Q: What does MACE-MPA-0 (machine-learned potential) give for ScGaAl2O6 in R3?
A: The bulk modulus B is 194 GPa.

Task: estimate the DFT-LDA result for TlGaF4 in I-4m2.
Answer: bulk modulus B 36 GPa

Q: What does GGA-PBE give for cubic BaNbO3?
A: The bulk modulus B is 169 GPa.

Task: estimate the PET-MAD-S 1.6 (machine-learned potential) result for NbTi2Si2Ge in P2/m.
Answer: bulk modulus B 126 GPa

Q: What does r²SCAN give for trigonal Te?
A: The bulk modulus B is 17 GPa.
In experiments on Te (P3221), the bulk modulus is 23 GPa (measurement temperature between 1 and 300 K).

Task: estimate the GGA-PBEsol result for Cr3PdN in Pm-3m (remark: doubtful).
Answer: bulk modulus B 286 GPa

Task: estimate the PET-OMat-S (machine-learned potential) result for TaNbRu2 in P4/mmm.
Answer: bulk modulus B 225 GPa

Task: estimate the PET-OMAD-S (machine-learned potential) result for MgCdHgTe3 in P3m1.
Answer: bulk modulus B 37 GPa

Task: estimate the DFT-LDA result for rhombohedral GeSe in R3m.
Answer: bulk modulus B 55 GPa
When GeSe (Pnma) is measured, the bulk modulus is 37.9 GPa.

Task: estimate the PET-OMat-S (machine-learned potential) result for CSi7 in P-4m2.
Answer: bulk modulus B 101 GPa

Q: What does MACE-MPA-0 (machine-learned potential) give for Gd2AsO2 in I4/mmm?
A: The bulk modulus B is 85 GPa.

Task: estimate the PET-OMat-S (machine-learned potential) result for TiSiC2 in R3m.
Answer: bulk modulus B 172 GPa